First-principles data

According to GGA-PBE, the (0001) surface of WCoAl in P3112 (4.3 Å film) has a density of states within about 0.2 eV of the Fermi level of 0.684 states/eV per atom.
At the GGA-PBE level, RhAl3 in P4/mmm shows a density of states within about 0.2 eV of the Fermi level of 0.394 states/eV per atom and a mean Fermi velocity of 7.209 10⁵ m/s.
At the PBE+D2 level, CdI2-type TiTe2 shows a density of states within about 0.2 eV of the Fermi level of 0.465 states/eV per atom and a mean Fermi velocity of 4.653 10⁵ m/s.
At the GGA-PBE level, the (111) surface of Pd3Li in Pm-3m (4.5 Å film) shows a density of states within about 0.2 eV of the Fermi level of 1.106 states/eV per atom.
According to r²SCAN+rVV10, CuAl2-type Fe2B has a density of states within about 0.2 eV of the Fermi level of 0.493 states/eV per atom, a spin polarisation near the Fermi level of -37.94 % and a largest spin moment on one atom of 2.334 μB. In experiments on Fe2B (I4/mcm), the ordered moment is 1.9 μB (tetragonal CuAl2-type, for Fe).
According to GGA-PBE, MgRuN2 in R3m (remark: doubtful) has a density of states within about 0.2 eV of the Fermi level of 0.540 states/eV per atom.
According to GGA-PBEsol, TiVMnCo (110) in P4mm (d_slab = 8.2 Å) has a density of states within about 0.2 eV of the Fermi level of 0.838 states/eV per atom and a largest spin moment on one atom of 0.001 μB.
According to GGA-PBEsol, rock-salt ZrN (001) (d_slab = 13.8 Å) has a density of states within about 0.2 eV of the Fermi level of 0.307 states/eV per atom.